Ga₃AlP₄ [P3m1, #156], indium replacing aluminum (site 1 of 2), substituted fraction x = 1/6 | DFT-HSE06 | computed width of the largest electronic gap close to E_F 2.156 eV | computed E_LUMO − E_HOMO 2.156 eV
Mg₇ReP₄N₁₂ [P1, #1], small pair separation | PBEsol0 | computed width of the largest electronic gap close to E_F 2.038 eV | computed E_LUMO − E_HOMO 2.038 eV
Mg₃S₂Se [Cc, #9] | r²SCAN0 | computed width of the largest electronic gap close to E_F 5.135 eV | computed E_LUMO − E_HOMO 5.135 eV
CuGa4AlTe8 [P-42m] | HSE12 | computed width of the largest electronic gap close to E_F 1.246 eV | computed E_LUMO − E_HOMO 1.246 eV
K₂MgC₂O₆ [R3̄m, #166] | HISS | computed width of the largest electronic gap close to E_F 7.345 eV | computed E_LUMO − E_HOMO 7.345 eV
Zn₂HfO₄ [Pbam, #55], niobium replacing hafnium, substituted fraction x = 1/4 | DFT-PBEsol | computed width of the largest electronic gap close to E_F 2.337 eV | computed E_LUMO − E_HOMO 0.000 eV
Zn4Se3Te [Amm2], neutral Te-on-Se antisite (site 1 of 2), 32-atom cell | DFT-PBEsol | computed width of the largest electronic gap close to E_F 0.757 eV | computed E_LUMO − E_HOMO 0.757 eV
cinnabar-type mercury selenide [P3₂21, #154] | evGW0@r²SCAN | computed width of the largest electronic gap close to E_F 1.546 eV | computed E_LUMO − E_HOMO 1.546 eV; vs lab value: HgSe (F-43m): band gap 0.0 eV (zero-gap material)
In7AlP4As4 [Cmm2], neutral As vacancy (next to 4 In), 32-atom cell | r²SCAN+D3(BJ)-ATM | computed width of the largest electronic gap close to E_F 0.492 eV | computed E_LUMO − E_HOMO 0.000 eV
Pb7S6Se [R-3] | MS1 | computed width of the largest electronic gap close to E_F 0.628 eV | computed E_LUMO − E_HOMO 0.628 eV
Mo₅S₃Se₇ [Cm, #8], neutral molybdenum vacancy (site 5 of 5), 45 atoms per supercell | HISS (remark: doubtful: a hybrid seldom loses a moment, so this one has probably kept a false state from its start) | computed width of the largest electronic gap close to E_F 0.503 eV | computed E_LUMO − E_HOMO 0.503 eV | total spin magnetic moment of the cell 0.000 Bohr magnetons | highest spin magnetic moment among all atomic sites 0.420 Bohr magnetons
Li₂BaGeO₄ [I4̄2m, #121], gallium replacing germanium, 25% Ga-doped | DFT-HSE06 | computed width of the largest electronic gap close to E_F 4.791 eV | computed E_LUMO − E_HOMO 0.000 eV | total spin magnetic moment of the cell 1 Bohr magnetons | highest spin magnetic moment among all atomic sites 0.203 Bohr magnetons
chalcopyrite CuAlS2 [I-42d], As substituting for Al, 1 in 8 | DFT-r2SCAN | computed width of the largest electronic gap close to E_F 1.448 eV | computed E_LUMO − E_HOMO 1.448 eV; vs lab value: undoped CuAlS2 (chalcopyrite, I-42d): band gap 3.49 eV (300 K, direct, electroreflectance)
Cd₃Zn₃S₄Te₂ [Cm, #8], neutral zinc vacancy (site 1 of 3), 36 atoms per supercell | HISS+SOC (remark: doubtful) | computed width of the largest electronic gap close to E_F 1.122 eV | computed E_LUMO − E_HOMO 1.122 eV
La2PbSnO6 [R3] | DFT-HSE06 | computed width of the largest electronic gap close to E_F 3.796 eV | computed E_LUMO − E_HOMO 3.796 eV
K₂NaGaI₄ [P2/m, #10], neutral sodium-on-potassium antisite (site 1 of 2), 32 atoms per supercell | DFT-HSE06 | computed width of the largest electronic gap close to E_F 3.737 eV | computed E_LUMO − E_HOMO 3.737 eV
Ca₃RuO₆ [R3̄, #148] | DFT-PBEsol (remark: doubtful) | computed width of the largest electronic gap close to E_F 0.466 eV
CrPO₅ [Cc, #9], neutral phosphorus-on-chromium antisite, 28 atoms per supercell | DFT-HSE06 | computed width of the largest electronic gap close to E_F 3.155 eV | computed E_LUMO − E_HOMO 3.155 eV | total spin magnetic moment of the cell 3 Bohr magnetons | highest spin magnetic moment among all atomic sites 0.931 Bohr magnetons
InAlPSb [Pmc2₁, #26], neutral antimony-on-indium antisite, 32 atoms per supercell | AM05 | computed width of the largest electronic gap close to E_F 0.378 eV | computed E_LUMO − E_HOMO 0.378 eV
ZnSiO3 [Ibam], Cu substituting for Zn, 1 in 8 | DFT-HSE06 (remark: doubtful) | computed width of the largest electronic gap close to E_F 4.234 eV
scheelite lutetium orthovanadate, tantalum replacing lutetium, substituted fraction x = 1/4 | PBEsol+U | computed width of the largest electronic gap close to E_F 0.890 eV | computed E_LUMO − E_HOMO 0.124 eV; vs lab value: undoped LuVO4 (I41/amd): band gap 3.76 eV (optical absorption)
BaMnS₂O₈ [R3̄, #148], chlorine replacing oxygen (3-fold site), substituted fraction x = 1/32 | DSH (remark: doubtful) | computed width of the largest electronic gap close to E_F 4.263 eV
K₂ScTlI₆ [R3, #146], selenium replacing iodine (site 2 of 2), substituted fraction x = 1/24 | r²SCAN+D3(BJ)-ATM | computed width of the largest electronic gap close to E_F 1.462 eV | computed E_LUMO − E_HOMO 0.977 eV
MgZn₂S₂Se [Cm, #8] | DFT-HSE06 | computed width of the largest electronic gap close to E_F 3.233 eV | computed E_LUMO − E_HOMO 3.233 eV